DFT results

KNb$_{8}$O$_{14}$ in Pbam by r2SCAN (remark: the magnetic order is undecided) -> net magnetic moment μ 0.0 μB/atom
Be$_{8}$B$_{2}$Cl$_{5}$F$_{17}$ in Pm by r2SCAN -> ΔH$_{f}$ -3.0 eV/atom
Lu$_{2}$Hf$_{3}$ZrC$_{3}$N$_{3}$ in Pmma by r2SCAN -> elastic shear modulus 184 GPa, Young's modulus 434 GPa
Ag$_{23}$CdTcSb$_{7}$O$_{32}$ in C2 by r2SCAN -> density ρ 7.61 g/cm³, decomposition energy ΔE$_{d}$ (compound minus competing phases) 50 meV atom⁻¹, cohesive energy of the solid 3.64 eV/atom
CeYN$_{2}$ in R-3m by PBEsol -> density ρ 7.15 g/cm³, decomposition energy ΔE$_{d}$ (compound minus competing phases) 14 meV atom⁻¹, DOS(E$_{F}$) 0.74 per eV per atom
L10 NiPd in P4/mmm, double counting: fixed, kelvin: 600 by r²SCAN+DMFT at 600 K with a fixed double counting -> DMFT magnetic-ion character of the band-edge states (lesser of the two edge values, 0 if there is no gap or a broad band defines it) 0.00 %
Sr$_{2}$CaMoO$_{6}$ in P2$_{1}$/c by HSE06 -> calculated band gap E$_{g}$ 3.8 eV [experiment: optical gap 2.7 eV (at room temperature, from the onset of optical absorption)]
BaSr$_{5}$O$_{6}$ in C2/m, Ag$_\text{Sr}$ by the study of a defect (r²SCAN, against HSE06's band edges) -> defect formation energy (DFE) with E$_{F}$ at the center of the band gap, under defect-favoring growth conditions 0.47 eV
triclinic iron(III) vanadate by r²SCAN+U+rVV10 -> net magnetic moment μ 0.0 μB/atom
Ti$_{3}$Sn$_{12}$TeO$_{32}$ in Fmmm by r²SCANh -> atomic volume 12 A^3/atom
ordered SrSmGa$_{0.75}$Al$_{0.25}$O$_{4}$ in C2 by r2SCAN -> density ρ 6.68 g/cm³, decomposition energy ΔE$_{d}$ (compound minus competing phases) 27 meV atom⁻¹
Ca$_{4}$NiAu$_{3}$ in Cm by r2SCAN -> elastic shear modulus 23 GPa, Young's modulus 60 GPa
magnesium gallium oxide (MgGa$_{2}$O$_{4}$) in P4$_{1}$22 by r²SCANh -> net magnetic moment μ 0.0 μB/atom
BiCdSbO6 in P312 by r2SCAN -> E$_{b}$ (hydrogenic donor) 26.97 meV, orbit radius of a donor electron in the hydrogenic model 22.6 Å, static permittivity ε$_{s}$ in the screened Coulomb potential of a point charge 11.8
AsTe$_{3}$ in P1 by r²SCAN+rVV10 -> elastic shear modulus 13 GPa, Young's modulus 33 GPa
KHf2Au3Ga3 in P-6m2 by r²SCAN+rVV10 -> density ρ 10.59 g/cm³, decomposition energy ΔE$_{d}$ (compound minus competing phases) 30 meV atom⁻¹, cohesive energy of the solid 4.34 eV/atom, DOS(E$_{F}$) 0.50 per eV per atom
TiVC in R-3m by r2SCAN -> density ρ 5.15 g/cm³, decomposition energy ΔE$_{d}$ (compound minus competing phases) 94 meV atom⁻¹, cohesive energy of the solid 6.26 eV/atom, DOS(E$_{F}$) 0.57 per eV per atom
magnesium orthotellurate (Mg$_{3}$TeO$_{6}$) in R-3 by r2SCAN -> density ρ 4.50 g/cm³, decomposition energy ΔE$_{d}$ (compound minus competing phases) -50 meV atom⁻¹, cohesive energy of the solid 4.79 eV/atom [experiment: density 4.45 g/cm³ (single crystal, X-ray density, X-ray diffraction)]
Ta6CN2 in P-31m by PBEsol -> ΔH$_{f}$ -0.9 eV/atom
PaTc$_{3}$B$_{2}$ (10-10) surface in P6/mmm by r2SCAN -> surface energy 2.2 J m-2
lithium metaantimonate (LiSbO$_{3}$) in R3c, (11-20) facet, against: InP by HSE06, as a correction to r²SCAN+rVV10 (remark: about 1.4 eV less on a face of like energy) -> ionization energy I from DFT-HSE06 9.45 eV, electron affinity χ calculated with HSE06 5.65 eV
Na$_{3}$CaCuMo$_{3}$O$_{12}$ in Ia-3 by the study of doping limits (r²SCAN, against HSE06's band edges) -> n-type doping limit below the conduction band minimum 2.60 eV
Sr2CaF6 in I4/mmm by HSE06 -> calculated E$_{g}$^dir 9.19 eV
Ti$_{2}$GeTe$_{2}$ in P-3c1 by r²SCAN+D4 -> net magnetic moment μ 0.0 μB/atom
LiCdAlF$_{6}$ in P-6c2 by r²SCAN+rVV10 -> elastic shear modulus 38 GPa, Young's modulus 99 GPa
Th$_{5}$AgIn$_{2}$ (111) surface in I4/mcm by r2SCAN -> electron work function 3.5 eV
SrY9Ga2S8 in P2/m, (010) surface by PBEsol -> surface energy 0.7 J m-2
MgCd$_{2}$Se$_{2}$S in Cmc2$_{1}$ by HSE06 -> calculated band gap E$_{g}$ 2.5 eV
Mg3TeSe2 in Cmcm by HSE06 -> calculated E$_{g}$^dir 2.66 eV
Tl$_{4}$Sr$_{8}$PdUNb$_{10}$O$_{40}$ in P4/m by r²SCANh -> atomic volume 15 A^3/atom
Th2SiC in R-3m, (01-18) surface by r²SCAN+rVV10 -> surface energy 1.4 J m-2
scandium orthoaluminate (ScAlO$_{3}$) in P6$_{3}$/mmc by r2SCAN -> ΔH$_{f}$ -3.5 eV/atom